Li2Ba2CeO5 [C2/m, #12] was studied in DFT-r2SCAN, where its ratio of coherence conductivity κ_c to total lattice thermal conductivity κ_L at room temperature (BTE with the r2SCAN functional) equals 8 %, its highest-to-lowest directional ratio of lattice thermal conductivity κ_l at room temperature obtained by solving the BTE with r2SCAN force constants equals 1.96, its lowest directional κ_L at room temperature (r2SCAN, phonon BTE) equals 2.57 W/(m K), its ⟨Γ/ω⟩ (phonon BTE, r2SCAN, 300 K) equals 3.3 %, its largest principal value of the r2SCAN BTE lattice thermal conductivity tensor at room temperature equals 5.02 W/(m K) and its Λ_50 at room temperature (phonon BTE, r2SCAN) equals 16.0 nm.
Ag2CuAsS4 [I-4, #82] was studied in DFT-r2SCAN, where its ratio of coherence conductivity κ_c to total lattice thermal conductivity κ_L at room temperature (BTE with the r2SCAN functional) equals 36 %, its highest-to-lowest directional ratio of lattice thermal conductivity κ_l at room temperature obtained by solving the BTE with r2SCAN force constants equals 1.26, its lowest directional κ_L at room temperature (r2SCAN, phonon BTE) equals 0.36 W/(m K), its ⟨Γ/ω⟩ (phonon BTE, r2SCAN, 300 K) equals 7.2 %, its largest principal value of the r2SCAN BTE lattice thermal conductivity tensor at room temperature equals 0.46 W/(m K) and its Λ_50 at room temperature (phonon BTE, r2SCAN) equals 2.1 nm.
CaMg2As2 [P-3m1, #164] was studied in Boltzmann equation in r²SCAN, where its ratio of coherence conductivity κ_c to total lattice thermal conductivity κ_L at room temperature (BTE with the r2SCAN functional) equals 1 %, its directionally averaged lattice thermal conductivity κ_L at room temperature from the r2SCAN phonon BTE equals 6.89 W/(m K), its highest-to-lowest directional ratio of lattice thermal conductivity κ_l at room temperature obtained by solving the BTE with r2SCAN force constants equals 1.23, its lowest directional κ_L at room temperature (r2SCAN, phonon BTE) equals 5.98 W/(m K), its ⟨Γ/ω⟩ (phonon BTE, r2SCAN, 300 K) equals 1.0 % and its κ_L (r2SCAN, T = 300 K, grain size 50 nm) equals 4.1 W/(m K).
Within DFT-r2SCAN, Li7TaO6 [R3, #146] is found to have a ratio of coherence conductivity κ_c to total lattice thermal conductivity κ_L at room temperature (BTE with the r2SCAN functional) of 20 %, a highest-to-lowest directional ratio of lattice thermal conductivity κ_l at room temperature obtained by solving the BTE with r2SCAN force constants of 1.38, a lowest directional κ_L at room temperature (r2SCAN, phonon BTE) of 3.27 W/(m K), a ⟨Γ/ω⟩ (phonon BTE, r2SCAN, 300 K) of 4.5 %, a largest principal value of the r2SCAN BTE lattice thermal conductivity tensor at room temperature of 4.52 W/(m K) and a Λ_50 at room temperature (phonon BTE, r2SCAN) of 23.9 nm.
Within DFT-r2SCAN, Ce2N2Se [P-3m1, #164] is found to have a ratio of coherence conductivity κ_c to total lattice thermal conductivity κ_L at room temperature (BTE with the r2SCAN functional) of 1 %, a highest-to-lowest directional ratio of lattice thermal conductivity κ_l at room temperature obtained by solving the BTE with r2SCAN force constants of 1.59 and a four-phonon scattering fraction for heat-carrying modes at room temperature from the Boltzmann transport equation with r2SCAN of 5 %.
CeSiO4 [I41/amd] was studied in DFT-r2SCAN, where its ratio of coherence conductivity κ_c to total lattice thermal conductivity κ_L at room temperature (BTE with the r2SCAN functional) equals 3 %, its highest-to-lowest directional ratio of lattice thermal conductivity κ_l at room temperature obtained by solving the BTE with r2SCAN force constants equals 1.26, its lowest directional κ_L at room temperature (r2SCAN, phonon BTE) equals 10.27 W/(m K), its ⟨Γ/ω⟩ (phonon BTE, r2SCAN, 300 K) equals 1.2 %, its largest principal value of the r2SCAN BTE lattice thermal conductivity tensor at room temperature equals 12.91 W/(m K) and its Λ_50 at room temperature (phonon BTE, r2SCAN) equals 36.6 nm.
layered LiRhO2 [R-3m] was studied in DFT-r2SCAN, where its ratio of coherence conductivity κ_c to total lattice thermal conductivity κ_L at room temperature (BTE with the r2SCAN functional) equals 5 %, its highest-to-lowest directional ratio of lattice thermal conductivity κ_l at room temperature obtained by solving the BTE with r2SCAN force constants equals 2.93, its lowest directional κ_L at room temperature (r2SCAN, phonon BTE) equals 2.77 W/(m K), its ⟨Γ/ω⟩ (phonon BTE, r2SCAN, 300 K) equals 6.1 %, its largest principal value of the r2SCAN BTE lattice thermal conductivity tensor at room temperature equals 8.13 W/(m K) and its Λ_50 at room temperature (phonon BTE, r2SCAN) equals 7.8 nm.
Within Boltzmann equation in r²SCAN, NaNdS2 [R-3m, #166] is found to have a ratio of coherence conductivity κ_c to total lattice thermal conductivity κ_L at room temperature (BTE with the r2SCAN functional) of 3 %, a directionally averaged lattice thermal conductivity κ_L at room temperature from the r2SCAN phonon BTE of 3.36 W/(m K), a ratio of the largest to the smallest principal lattice thermal conductivity at room temperature calculated with r2SCAN of 2.3, a lowest directional κ_L at room temperature (r2SCAN) of 1.78 W/(m K) and a mean relative phonon linewidth at room temperature (r2SCAN) of 2.6 %.
Within DFT-r2SCAN, LuAlCO [P3m1] is found to have a ratio of coherence conductivity κ_c to total lattice thermal conductivity κ_L at room temperature (BTE with the r2SCAN functional) of 1 %, a highest-to-lowest directional ratio of lattice thermal conductivity κ_l at room temperature obtained by solving the BTE with r2SCAN force constants of 1.44, a lowest directional κ_L at room temperature (r2SCAN, phonon BTE) of 15.55 W/(m K), a ⟨Γ/ω⟩ (phonon BTE, r2SCAN, 300 K) of 1.1 %, a largest principal value of the r2SCAN BTE lattice thermal conductivity tensor at room temperature of 22.38 W/(m K) and a Λ_50 at room temperature (phonon BTE, r2SCAN) of 90.9 nm.
Within Boltzmann equation in r²SCAN, ZnRh2O4 (zinc rhodate) [Fd-3m, #227] is found to have a ratio of coherence conductivity κ_c to total lattice thermal conductivity κ_L at room temperature (BTE with the r2SCAN functional) of 1 %, a directionally averaged lattice contribution to the thermal conductivity at room temperature (DFT, r2SCAN) of 52.8 W/(m K), a highest-to-lowest directional ratio of lattice thermal conductivity κ_l at room temperature obtained by solving the BTE with r2SCAN force constants of 1.00, a lowest directional κ_L at room temperature (r2SCAN, phonon BTE) of 52.76 W/(m K) and a ⟨Γ/ω⟩ (phonon BTE, r2SCAN, 300 K) of 0.3 %.
Li2CaHfF8 [I-4, #82] was studied in Boltzmann equation in r²SCAN, where its ratio of coherence conductivity κ_c to total lattice thermal conductivity κ_L at room temperature (BTE with the r2SCAN functional) equals 12 %, its directionally averaged lattice contribution to the thermal conductivity at room temperature (DFT, r2SCAN) equals 3.9 W/(m K), its highest-to-lowest directional ratio of lattice thermal conductivity κ_l at room temperature obtained by solving the BTE with r2SCAN force constants equals 1.09, its lowest directional κ_L at room temperature (r2SCAN, phonon BTE) equals 3.82 W/(m K) and its ⟨Γ/ω⟩ (phonon BTE, r2SCAN, 300 K) equals 2.7 %.
Within DFT-r2SCAN, wolframite InTaO4 [P2/c] is found to have a ratio of coherence conductivity κ_c to total lattice thermal conductivity κ_L at room temperature (BTE with the r2SCAN functional) of 3 %, a highest-to-lowest directional ratio of lattice thermal conductivity κ_l at room temperature obtained by solving the BTE with r2SCAN force constants of 1.69, a lowest directional κ_L at room temperature (r2SCAN, phonon BTE) of 9.51 W/(m K), a ⟨Γ/ω⟩ (phonon BTE, r2SCAN, 300 K) of 1.4 %, a largest principal value of the r2SCAN BTE lattice thermal conductivity tensor at room temperature of 16.02 W/(m K) and a Λ_50 at room temperature (phonon BTE, r2SCAN) of 48.9 nm.
orthorhombic dicalcium silicide was studied in Boltzmann equation in r²SCAN, where its ratio of coherence conductivity κ_c to total lattice thermal conductivity κ_L at room temperature (BTE with the r2SCAN functional) equals 12 %, its directionally averaged lattice contribution to the thermal conductivity at room temperature (DFT, r2SCAN) equals 2.4 W/(m K), its highest-to-lowest directional ratio of lattice thermal conductivity κ_l at room temperature obtained by solving the BTE with r2SCAN force constants equals 1.14, its lowest directional κ_L at room temperature (r2SCAN, phonon BTE) equals 2.23 W/(m K) and its ⟨Γ/ω⟩ (phonon BTE, r2SCAN, 300 K) equals 2.2 %.
Within Boltzmann equation in r²SCAN, FePSe [P21/c, #14] is found to have a ratio of coherence conductivity κ_c to total lattice thermal conductivity κ_L at room temperature (BTE with the r2SCAN functional) of 1 %, a directionally averaged lattice contribution to the thermal conductivity at room temperature (DFT, r2SCAN) of 30.1 W/(m K), a highest-to-lowest directional ratio of lattice thermal conductivity κ_l at room temperature obtained by solving the BTE with r2SCAN force constants of 1.34, a lowest directional κ_L at room temperature (r2SCAN, phonon BTE) of 24.88 W/(m K) and a ⟨Γ/ω⟩ (phonon BTE, r2SCAN, 300 K) of 0.2 %.
Within Boltzmann equation in r²SCAN, huntite (CaMg3(CO3)4) is found to have a ratio of coherence conductivity κ_c to total lattice thermal conductivity κ_L at room temperature (BTE with the r2SCAN functional) of 18 %, a directionally averaged lattice contribution to the thermal conductivity at room temperature (DFT, r2SCAN) of 3.45 W/(m K), a highest-to-lowest directional ratio of lattice thermal conductivity κ_l at room temperature obtained by solving the BTE with r2SCAN force constants of 1.21, a lowest directional κ_L at room temperature (r2SCAN, phonon BTE) of 3.23 W/(m K) and a ⟨Γ/ω⟩ (phonon BTE, r2SCAN, 300 K) of 2.3 %.
xenotime-type lutetium orthoarsenate was studied in Boltzmann equation in r²SCAN, where its ratio of coherence conductivity κ_c to total lattice thermal conductivity κ_L at room temperature (BTE with the r2SCAN functional) equals 3 %, its directionally averaged lattice contribution to the thermal conductivity at room temperature (DFT, r2SCAN) equals 10.6 W/(m K), its highest-to-lowest directional ratio of lattice thermal conductivity κ_l at room temperature obtained by solving the BTE with r2SCAN force constants equals 1.28, its lowest directional κ_L at room temperature (r2SCAN, phonon BTE) equals 9.73 W/(m K) and its ⟨Γ/ω⟩ (phonon BTE, r2SCAN, 300 K) equals 1.4 %.
Within Boltzmann equation in r²SCAN, Li4ScF7 [F-43m, #216] is found to have a ratio of coherence conductivity κ_c to total lattice thermal conductivity κ_L at room temperature (BTE with the r2SCAN functional) of 7 %, a directionally averaged lattice contribution to the thermal conductivity at room temperature (DFT, r2SCAN) of 9.2 W/(m K), a highest-to-lowest directional ratio of lattice thermal conductivity κ_l at room temperature obtained by solving the BTE with r2SCAN force constants of 1.00, a lowest directional κ_L at room temperature (r2SCAN, phonon BTE) of 9.20 W/(m K) and a mean relative phonon linewidth at room temperature (r2SCAN) of 1.8 %.
Within Boltzmann equation in r²SCAN, LiLaF4 [I41/a, #88] is found to have a ratio of coherence conductivity κ_c to total lattice thermal conductivity κ_L at room temperature (BTE with the r2SCAN functional) of 11 %, a directionally averaged lattice contribution to the thermal conductivity at room temperature (DFT, r2SCAN) of 3.21 W/(m K), a highest-to-lowest directional ratio of lattice thermal conductivity κ_l at room temperature obtained by solving the BTE with r2SCAN force constants of 1.32 and a lowest directional κ_L at room temperature (r2SCAN, phonon BTE) of 2.90 W/(m K).
LiBa4Sb3O12 [Im-3m, #229] was studied in DFT-r2SCAN, where its ratio of coherence conductivity κ_c to total lattice thermal conductivity κ_L at room temperature (BTE with the r2SCAN functional) equals 21 %, its highest-to-lowest directional ratio of lattice thermal conductivity κ_l at room temperature obtained by solving the BTE with r2SCAN force constants equals 1.00, its lowest directional κ_L at room temperature (r2SCAN, phonon BTE) equals 2.29 W/(m K), its ⟨Γ/ω⟩ (phonon BTE, r2SCAN, 300 K) equals 5.4 %, its largest principal value of the r2SCAN BTE lattice thermal conductivity tensor at room temperature equals 2.29 W/(m K) and its Λ_50 at room temperature (phonon BTE, r2SCAN) equals 11.6 nm.
As measured, CoSb3 (Im-3) has a thermal conductivity of 10 W/(m K) (300 K). Within Boltzmann equation in r²SCAN, CoSb3 [Im-3] is found to have a ratio of coherence conductivity κ_c to total lattice thermal conductivity κ_L at room temperature (BTE with the r2SCAN functional) of 1 %, a directionally averaged lattice contribution to the thermal conductivity at room temperature (DFT, r2SCAN) of 12.66 W/(m K), a highest-to-lowest directional ratio of lattice thermal conductivity κ_l at room temperature obtained by solving the BTE with r2SCAN force constants of 1.00, a lowest directional κ_L at room temperature (r2SCAN, phonon BTE) of 12.66 W/(m K) and a ⟨Γ/ω⟩ (phonon BTE, r2SCAN, 300 K) of 0.4 %.
YZnPO [R-3m, #166] was studied in Boltzmann equation in r²SCAN, where its ratio of coherence conductivity κ_c to total lattice thermal conductivity κ_L at room temperature (BTE with the r2SCAN functional) equals 2 %, its directionally averaged lattice contribution to the thermal conductivity at room temperature (DFT, r2SCAN) equals 8.6 W/(m K), its highest-to-lowest directional ratio of lattice thermal conductivity κ_l at room temperature obtained by solving the BTE with r2SCAN force constants equals 1.63, its lowest directional κ_L at room temperature (r2SCAN, phonon BTE) equals 6.03 W/(m K) and its ⟨Γ/ω⟩ (phonon BTE, r2SCAN, 300 K) equals 2.0 %.
Within Boltzmann equation in r²SCAN, ordered Ba0.25Sr0.75Cu2O4 [P-4, #81] is found to have a ratio of coherence conductivity κ_c to total lattice thermal conductivity κ_L at room temperature (BTE with the r2SCAN functional) of 5 %, a directionally averaged lattice thermal conductivity κ_L at room temperature from the r2SCAN phonon BTE of 8.98 W/(m K), a ratio of the largest to the smallest principal lattice thermal conductivity at room temperature calculated with r2SCAN of 1.0, a lowest directional κ_L at room temperature (r2SCAN) of 8.88 W/(m K) and a mean relative phonon linewidth at room temperature (r2SCAN) of 1.4 %.
Sr2LuNbO6 [P21/c] was studied in Boltzmann equation in r²SCAN, where its ratio of coherence conductivity κ_c to total lattice thermal conductivity κ_L at room temperature (BTE with the r2SCAN functional) equals 15 %, its directionally averaged lattice contribution to the thermal conductivity at room temperature (DFT, r2SCAN) equals 3.04 W/(m K), its highest-to-lowest directional ratio of lattice thermal conductivity κ_l at room temperature obtained by solving the BTE with r2SCAN force constants equals 1.06, its lowest directional κ_L at room temperature (r2SCAN, phonon BTE) equals 2.98 W/(m K) and its ⟨Γ/ω⟩ (phonon BTE, r2SCAN, 300 K) equals 3.2 %.
fluorite-type radium difluoride was studied in DFT-r2SCAN, where its ratio of coherence conductivity κ_c to total lattice thermal conductivity κ_L at room temperature (BTE with the r2SCAN functional) equals 1 %, its highest-to-lowest directional ratio of lattice thermal conductivity κ_l at room temperature obtained by solving the BTE with r2SCAN force constants equals 1.00, its lowest directional κ_L at room temperature (r2SCAN, phonon BTE) equals 8.63 W/(m K), its ⟨Γ/ω⟩ (phonon BTE, r2SCAN, 300 K) equals 2.4 %, its largest principal value of the r2SCAN BTE lattice thermal conductivity tensor at room temperature equals 8.63 W/(m K) and its Λ_50 at room temperature (phonon BTE, r2SCAN) equals 64.1 nm.